Calculations on Ti₂Pt₂Ni₂InAl (P-4m2, no. 115) (pressure: 3 GPa) with MACE-MPA-0 (machine-learned potential) yield a volume of 15 Å^3/atom.
With BEEF-vdW, we obtain for LaLu₂Cu (P4mm, no. 99) an E_f of -0.1 eV per atom.
Measurements on TiCo2Al (Fm-3m) find an ordered moment of 0.35 μB (for Co). Calculations on Heusler TiCo₂Al with WC yield an electronic density of states near the Fermi level (within about 0.2 eV) of 0.465 states/eV per atom, an average Fermi velocity of 3.123 10⁵ m/s, an electron spin polarization in an energy window around EF of 63.67 % and a maximum local spin moment of 0.566 Bohr magnetons.
Calculations on Hf₂ZrInC (P4/mmm, no. 123) with DFT-HSE06 yield an electronic density of states near the Fermi level (within about 0.2 eV) of 0.381 states/eV per atom.
Calculations on WHfNbO₆ (P312, no. 149) with DFT-r2SCAN (remark: doubtful: the cells may be in different spin or electronic states, so their differences needn't come from the stated change) yield a lowest optical phonon frequency at Γ (imaginary shown as negative) of -88.59 cm^-1.
With rSCAN, we obtain for RbK2ScCl6 (R-3) (remark: doubtful: it includes the strain energy of another functional's geometry) a mixing enthalpy with respect to R-3 K₃ScCl₆ and R-3 Rb₃ScCl₆ of 8.161 meV/atom.
With r2SCAN-L, we obtain for Ti₄MoPd₃ (P4/mmm, no. 123) an electronic density of states near the Fermi level (within about 0.2 eV) of 1.214 states/eV per atom.
With DFT-r2SCAN, we obtain for LaSbO₄ (C2/c, no. 15) an electron effective mass of 0.46 m_e.
Calculations on Ag₂CdSnSe₃S (Pm, no. 6) with HISS (remark: doubtful: this method may have relaxed the cell to another structure than the given one) yield a mixing enthalpy with respect to Pm Ag₂CdSnS₄ and Pm Ag₂CdSnSe₄ of 24.01 meV/atom.
With HISS+SOC, we obtain for HfW₂N₂ (Immm, no. 71) a volume of 12 Å^3/atom.
Calculations on In₄NAs₂P (R3m, no. 160) with DFT-r2SCAN yield a unit-cell parameter a of 4.090 Å, a c lattice constant of 40.38 Å, a ρ_calc of 5.570 g/cm³ and an average nearest-neighbor distance of 2.438 Å.
Calculations on CdZnSn₂Bi₄ (I-4, no. 82) (pressure: 4.5 GPa) with DFT-HSE06 yield a volume of 33 Å^3/atom.
Calculations on B6N2P2SbAs (P1) with PET-MAD-S 1.6 (machine-learned potential) (remark: without LO-TO splitting) yield a top zone-centre optical mode of 1342 cm^-1.
Calculations on ThSi2-type YSi₂ (I4₁/amd, no. 141) (+1% equibiaxial strain in (001)) with PET-OMat-S (machine-learned potential) yield a lowest optical phonon frequency at Γ (imaginary shown as negative) of 97.39 cm^-1.
Calculations on AlB₄N₅ (Imm2, no. 44) (biaxially strained by +2% in the (001) plane, cell otherwise fixed) with DFT-r2SCAN yield an E(ε) − E(0) of 12.56 meV/atom and an average in-plane normal stress (+ tensile, − compressive) of 15.06 GPa.
With DFT-PBEsol, we obtain for MgPtPdSi (Pmmm, no. 47) (constrained to the MgPtPdGe lattice) an electronic density of states near the Fermi level (within about 0.2 eV) of 0.455 states/eV per atom, an average Fermi velocity of 6.308 10⁵ m/s, an orientationally averaged unscreened plasma frequency of 6.575 eV and a ⟨ρλ⟩ (orientational average) of 9.520 10⁻¹⁶ Ω m².
With DFT-r2SCAN, we obtain for MgCdZnO₃ (Cm, no. 8) an electron effective mass of 0.23 m_e.
In the lab, SiO2 (P42/mnm) at ambient pressure shows an optical gap of 8.75 eV (single crystal, 290 K, optical absorption threshold). Calculations on α-quartz SiO₂ (P3₂21, no. 154) (pressure: 8 GPa) with DD-RSH-CAM yield a computed smallest direct gap of 11.40 eV.
With DFT-PBEsol, we obtain for LaHf₂NbO₈ (I-4, no. 82) (remark: without LO-TO splitting) a top zone-centre optical mode of 779 cm^-1.
Calculations on FrCs₄HBr₄ (I4/m, no. 87) (+1.5% [100] uniaxial strain) with DFT-PBEsol (remark: without LO-TO splitting) yield a top zone-centre optical mode of 395 cm^-1.
With DFT-HSE06, we obtain for La₄BiSbO₄ (Cmmm, no. 65) a computed band gap of 0.0 eV.
With DFT-r2SCAN, we obtain for MgCd₅S₃Se₃ (P3m1, no. 156) (remark: without LO-TO splitting) a top zone-centre optical mode of 323 cm^-1.
Experiment gives LuN (Fm-3m) a volume of 13.53 Å³/atom (diffraction). Calculations on zinc-blende LuN with AM05 yield a volume of 16 Å^3/atom.
Calculations on AgAs₃ (R-3m, no. 166) with r2SCAN+D3(BJ)-ATM yield a volume of 19 Å^3/atom.